First-principles data

formula	space group	system	theory	result	expt.
Mn2Pt5Ga	Cmmm	-	DFT-r2SCAN	magnetic moment 1.16 μB per atom	-
MgTi4Co5	P4/mmm	(110)-oriented surface	DFT-r2SCAN	surface energy per unit area 2.24 J m⁻²	-
ZnSe	-	-	DFT-r2SCAN	volume 22.8 A^3/atom	volume = 22.55 Å³/atom (diffraction)
SrLu2O4	Pnma	(302)-oriented surface	DFT-r2SCAN	surface energy per unit area 1.33 J m⁻²	-